Calculated properties

PdBiSe in P2_13, cubic
functional: PET-OMAD-S (machine-learned potential)
bulk modulus: 89 GPa

rock-salt NbC in Fm-3m, at 6 GPa
functional: DFT (PBEsol)
bulk modulus: 347 GPa
measured: NbC (Fm-3m): bulk modulus = 281 GPa (powder, synchrotron X-ray diffraction in a diamond anvil cell to 38 GPa)